tetragonal Zr2CoRh (P4/mmm) by DFT (r2SCAN) -> DOS within ~0.2 eV of E_F 0.677 states/eV per atom, mean Fermi velocity ⟨v_F⟩ 4.159 10⁵ m/s, spin polarization P close to the Fermi level 29.70 %, largest atomic spin magnetic moment 1.645 μ_B
Ge4SSeTe2 (R3m) by DFT (r2SCAN) -> lowest optical-branch frequency at the BZ center (negative for an imaginary mode) 41.32 cm^-1
tetragonal Mg4PdCu (I422) by hybrid DFT (HSE06) -> lowest optical-branch frequency at the BZ center (negative for an imaginary mode) 125.3 cm^-1
rhombohedral Y2SnS (R-3m) by hybrid DFT (HSE06) (remark: without LO-TO splitting) -> ω_max(Γ) 309 cm^-1
trigonal Cd2ZnS2Te (P3m1) by PET-OMAD-S (machine-learned potential) (remark: without LO-TO splitting) -> ω_max(Γ) 301 cm^-1
Sr2YAlAg2Se6 (Cm) by DFT (r2SCAN) -> theoretical band gap 1.0 eV
tetragonal V4CrFe (P4/mmm) by BEEF-vdW (remark: without LO-TO splitting) -> ω_max(Γ) 335 cm^-1
RaAlInBr6 (R3) by r2SCAN+D3(BJ) (remark: doubtful) -> direction-averaged hole mass m_h (harmonic mean) 2.167 m_e
α-boron (R-3m), (0001) plane strained biaxially by +1.2% by hybrid DFT (HSE06) -> theoretical band gap 2.3 eV [experiment: unstrained B (phase not stated): band gap 1.53 eV (298 K)]
hexagonal SrMgAl4 (P6/mmm), under uniaxial strain of +2% in the [11-20] direction by rVV10 (remark: doubtful: the k-mesh, or the interpolation on it, may be too coarse) -> energy relative to the unstrained structure 1.433 meV per atom, uniaxial stress (tension positive) 1.364 GPa
Al3P2Sb (I-4m2), +2% biaxial strain in the (001) plane by PET-OMat-S (machine-learned potential) -> mean atomic volume 24 Å³ per atom
rutile niobium dioxide by DFT-PBEsol -> density ρ 5.932 g cm⁻³, average nearest-neighbor distance 2.012 angstrom, a 4.922 angstrom, lattice constant c 2.886 angstrom, mean distance d_avg of the 6 nearest atoms from the Nb site 2.043 angstrom [experiment: density 5.9 g/cm³ (rutile type), a = 4.82, c = 2.98 Å (C4 (rutile type))]
tetragonal BeZn3S4 (I-42m) by hybrid DFT (HSE06) (remark: without LO-TO splitting) -> ω_max(Γ) 522 cm^-1
cubic rhenium trioxide, under 6 GPa by DFT (r2SCAN) -> DOS within ~0.2 eV of E_F 0.203 states/eV per atom, mean Fermi velocity ⟨v_F⟩ 9.301 10⁵ m/s, isotropically averaged Drude plasma energy 5.991 eV, mean ρ_0 × λ over crystal directions 12.73 10⁻¹⁶ Ω m² [experiment: ReO3 (Pm-3m): plasma energy 5.5 eV (by Drude analysis of optical data, on a bulk sample)]
orthorhombic Ag2FeSiS4 (Fmm2) by DFT (r2SCAN) (remark: doubtful) -> direction-averaged hole mass m_h (harmonic mean) 4.998 m_e
hexagonal HfGe2 (hafnium digermanide) (P6222) by DFT (r2SCAN) (remark: without LO-TO splitting) -> ω_max(Γ) 221 cm^-1